At the r2SCANh level, Sc16Mo7PoO48 (space group Fmmm) shows an E_form of -2.98 eV/atom. At the DFT-r2SCAN level, CuScGe (space group Pnma) shows a density of 6.18 g/cm3, an energy above the lowest-energy combination of other phases of 14 meV/atom, a cohesive energy per atom of 4.63 eV/atom and a DOS(E_F) of 0.20 per eV per atom. According to DFT-r2SCAN, the (010) surface of Er3Rh3Ga8 (space group Immm) has a γ_surf of 1.44 J m⁻². According to r2SCAN+rVV10, the (001) surface of AgAl3As2Se2 (space group P-4m2) has an electron affinity E_ea calculated with a semilocal XC functional of 3.33 eV and a semilocal ionization energy of 5.05 eV. Experiment gives SrAu2Ge2 (I4/mmm) a volume of 21.05 Å³/atom (diffraction). According to DFT (LDA), SrAu2Ge2 (space group I4/mmm) has a cell volume per atom of 20.3 Å³ per atom. At the r2SCAN+rVV10 level, Zn2SrSb2 (space group P-3m1) shows a lowest formation energy of an A_B + B_A antisite defect pair of 2.63 eV. Experimentally, PbCaSr (Pnma) has a volume of 35.84 Å³/atom (diffraction). According to DFT-r2SCAN, PbCaSr (space group Pnma) has a cell volume per atom of 35.7 Å³ per atom. According to DFT-r2SCAN, Bi4Ge5IrO18 (space group Pm) has a cell volume per atom of 14.9 Å³ per atom. According to DFT-r2SCAN, Ti7HfRa8O24 (space group I4mm) has a net spin moment of 0.00 μ_B/atom. At the r2SCAN+rVV10 level, Ga2S3 (space group R-3m) shows a calculated isolated monolayer bandgap of 0.86 eV. At the DFT-r2SCAN level, Ba2AsO3N (space group Pnma) shows a calculated electronic band gap of 3.73 eV. According to r2SCAN+rVV10, Sn3In2Ba3 (space group Cmcm) has an E_form of -0.72 eV/atom. At the r2SCAN+rVV10 level, Au2CdGeTeSe3 (space group Cm) shows a net spin moment of 0.00 μ_B/atom. At the G0W0 from r2SCAN, with the vacuum from r2SCAN level, an AlSc3O6(21-34) slab (space group R-3) shows an ionization energy (G0W0) of 7.57 eV and a G0W0 electron affinity of 0.30 eV. According to HSE06 with spin-orbit coupling where it matters, at 300 K, SnGa4Sb2Te (space group I-4) (carriers: holes) has a density of states effective mass of holes calculated with the HSE06 hybrid functional of 0.18 m₀. According to the study of doping limits (r2SCAN, against HSE06's band edges), AgHg2GaS4 (space group I-42m) has an n-type doping limit below the conduction band minimum of -0.188 eV and an E_F − E_V at the p-type doping limit of 0.54 eV. Experimentally, GaCuSe2 (I-42d) has a volume of 21.76 Å³/atom (293 K, diffraction). According to r2SCANh, chalcopyrite GaCuSe2 has a cell volume per atom of 21.8 Å³ per atom. At the r2SCAN+rVV10 level, SnC2O6 (space group R-3) shows a density of 3.92 g/cm3, an energy above the lowest-energy combination of other phases of 50 meV/atom and a cohesive energy per atom of 5.52 eV/atom. According to DFT-r2SCAN, SnFe3Ge2 (space group P6/mmm) has a lowest formation energy of an A_B + B_A antisite defect pair of 0.22 eV. At the the study of a defect (r2SCAN, against HSE06's band edges) level, hydrogen in an interstitial position (H(i)) in Bi2Ca2O5 (space group P-1) shows a defect formation energy for a midgap Fermi level, minimized over the allowed atomic chemical potentials of 0.17 eV. According to RPBE, a Zn3Au9Na(0 0 1) slab (space group C2/m) (slab: large) has a DFT (RPBE) adsorption energy for H* of 0.282 eV, an energy of adsorption of CO (GGA-RPBE) of -0.16 eV and a RPBE adsorption energy of H relative to that of CO of 0.45 eV. At the r2SCAN+rVV10 level, I-WCu2S4 (space group I-42m) shows a density of 4.96 g/cm3, an energy above the lowest-energy combination of other phases of 39 meV/atom and a cohesive energy per atom of 4.66 eV/atom. At the RPBE level, a GaCo4Ge3(11-20) slab (space group R3) shows a DFT (RPBE) adsorption energy for H* of -0.28 eV. At the DFT-r2SCAN level, SnAl2O5 (space group Cmcm) shows a density of 4.79 g/cm3, an energy above the lowest-energy combination of other phases of 98 meV/atom and a cohesive energy per atom of 5.75 eV/atom. At the DFT-r2SCAN level, MnRh5Zn6 (space group Immm) shows a site magnetic moment (max.) of 4.03 μB, a saturation magnetization of 0.00 T, a magnitude of the spin polarisation P at the Fermi energy of 0.00 % and an energy by which FM order is favored over the best competing order of -51 meV per magnetic atom. At the DFT-r2SCAN level, OsAl6 (space group Cmcm) shows a net spin moment of 0.00 μ_B/atom. At the DFT-r2SCAN level, V2As4O15 (space group P2_1) shows a cell volume per atom of 14.2 Å³ per atom. At the DFT-r2SCAN level, the (11-26) surface of ErZr2Fe9 (space group R-3m) shows a γ_surf of 2.23 J m⁻². According to r2SCAN+D4, Bi3AsTe6 (space group Cm) has an interlayer sliding barrier of 2.06 meV/Å^2 and an interlayer sliding barrier (at the harder gap if there are two) of 2.06 meV/Å^2. According to r2SCAN+rVV10, ZnAuTi6 (space group Pm-3) has an elongation of the Wulff shape of 1, a flatness of the equilibrium crystal shape of 1, a mean specific surface energy of the Wulff polyhedron of 2.26 J m⁻², an energy of formation of a 5 nm nanocrystal of 0.028 eV/atom and a sphericity of the Wulff shape of 0.97. According to DFT-r2SCAN, a Fe4Ba4O11(0 1 1) slab (space group Amm2) (remark: perhaps lowered by a distortion) has a γ_surf of 0.74 J m⁻². At the r2SCANh level, SnCd4Ag8Si3S16 (space group I-4m2) shows an E_form of -0.56 eV/atom.